First-principles data

Ti2WMoAl12 (space group P4/mmm, tetragonal) was studied in PET-OMat-S (machine-learned potential), where its elastic constant C44 equals 91.07 GPa, its Poisson's ratio (Hill average) equals 0.229, its longitudinal speed of sound in a polycrystal equals 6.912 km/s, its transverse speed of sound in a polycrystal equals 4.099 km/s and its elastic Debye temperature equals 543.0 K.
Within GW (G0W0@LDA), tetragonal zirconium(IV) oxide is found to have a theoretical band gap of 5.76 eV. In the lab, ZrO2 (P42/nmc) shows a band gap of 5.8 eV (tetragonal).
Within PBEsol, titanium(IV) oxide(B) (-3% biaxial strain in the (001) plane, other dimensions held) is found to have a mean distance to the nearest neighbour of 1.819 Å, a shortest distance from Ti to its first shell of neighbours of 1.753 Å and a longest distance from Ti to its first shell of neighbours of 2.091 Å.
Within PBE+D3(BJ), ordered Al2S1.5Se1.5 (space group P2/m, monoclinic) (-0.75% uniaxial strain along [100]) is found to have a volume of 19.7 Å³/atom.
A sheet of Hf2ZrS2Se4 (+2.25% uniaxial strain in its plane, at right angles to a shortest lattice vector, other dimensions held) was studied in r2SCAN, where its theoretical smallest direct gap equals 1.680 eV.
Within r2SCAN, LiIrF6 (space group R-3, rhombohedral) is found to have a density of states within about 0.2 eV of the Fermi level of 0.826 states/eV per atom, a spin polarisation near the Fermi level of -100 % and a largest spin moment on one atom of 1.285 μB.
wurtzite AlN (space group P63mc) (+1.6% biaxial strain in the (10-10) plane) was studied in PBEsol (remark: without LO-TO splitting), where its top optical phonon equals 696 cm-1. In experiments on AlN (F-43m), the highest zone-centre phonon is 646 cm⁻¹ (film, infrared spectroscopic ellipsometry).
Within rVV10, ZrMo3Te8 (space group Pm, monoclinic) (-1.2% uniaxial strain along [001]) is found to have a lattice constant a of 6.660 Å, a lattice constant b of 3.597 Å, a lattice constant c of 13.58 Å, a density of 7.159 g/cm³, a mean distance to the nearest neighbour of 2.801 Å and a shortest distance from Mo to its first shell of neighbours of 2.741 Å.
InGaAlP3 (space group P3m1) was studied in AM05, where its volume equals 22.0 Å³/atom.
Within r2SCAN+rVV10, a nanosheet of tungsten(IV) telluride (-1.6% uniaxial strain in its plane, at right angles to a shortest lattice vector) is found to have an electron affinity of 3.61 eV.
Within PBEsol, ordered Ba0.5Sr0.5Au5 (space group P6/mmm, hexagonal) (+0.8% uniaxial strain along [0001]) (remark: doubtful: the k-mesh, or the interpolation on it, may be too coarse) is found to have an energy relative to the unstrained cell of 0.443 meV/atom and a uniaxial stress, positive in tension of 1.099 GPa.
Within PBE, TeO2Se (space group P4/mmm) is found to have a density of states within about 0.2 eV of the Fermi level of 0.788 states/eV per atom and a mean Fermi velocity of 3.664 10⁵ m/s.
AlSb (space group F-43m) was studied in PBE+D3, where its static permittivity equals 13.2. In experiments on AlSb (F-43m), the static permittivity is 11 (zincblende).
Within LDA (VWN), Cd3CTe (space group Pmmm, orthorhombic) is found to have a density of states within about 0.2 eV of the Fermi level of 0.255 states/eV per atom.
Within r2SCAN, monoclinic BaBiO3 (space group C2/m) is found to have a volume of 16.6 Å³/atom. In the lab, it shows a volume of 16.51 Å³/atom (diffraction).
Within PBEsol, rutile tantalum(IV) oxide is found to have a volume of 11.7 Å³/atom. Experimentally, TaO2 (I41/a) has a volume of 11.31 Å³/atom (diffraction).
K3Cl2Br (space group I4/mmm) was studied in PBEsol, where its energy of formation equals -1.95 eV/atom.
Within PW91, ordered Na0.75Li0.25I (space group P-43m, cubic) is found to have a hole mass (harmonic mean over directions) of 1.387 m_e, a shear modulus (Hill average) of 2.50 GPa, a Young's modulus (Hill average) of 6.99 GPa, an elastic constant C11 of 13.67 GPa and an elastic constant C12 of 10.83 GPa.
NaSb2 (space group Fd-3m, cubic) (on the lattice of NaBi2) was studied in r2SCAN (remark: doubtful), where its density of states within about 0.2 eV of the Fermi level equals 0.337 states/eV per atom.
Within PBE, ordered W0.125Mo0.875N (space group P2/m, monoclinic) (+1% uniaxial strain along [100]) is found to have a density of states within about 0.4 eV of the Fermi level of 0.414 states/eV per atom, an energy relative to the unstrained cell of 1.621 meV/atom and a uniaxial stress, positive in tension of 5.074 GPa.
In2GaAlO6 (space group R3, rhombohedral) was studied in MACE-MPA-0 (machine-learned potential), where its bulk modulus equals 168 GPa.
NaCl-type lithium hydride (+1.8% shear strain between [110] and [001]) was studied in PBEsol, where its mean distance to the nearest neighbour equals 1.987 Å, its shortest distance from H to its first shell of neighbours equals 1.987 Å and its longest distance from H to its first shell of neighbours equals 1.987 Å.
Within rev-vdW-DF2, SnGeSeTe (space group Pmn21, orthorhombic) (+2% uniaxial strain along [001]) is found to have an energy relative to the unstrained cell of 0.625 meV/atom and a uniaxial stress, positive in tension of 0.404 GPa.
Bi8Te9 (space group R-3m, rhombohedral) (+2% biaxial strain in the (0001) plane) was studied in GFN1-xTB (tight binding), where its energy relative to the unstrained cell equals 3.635 meV/atom and its mean in-plane stress, positive in tension equals 0.959 GPa.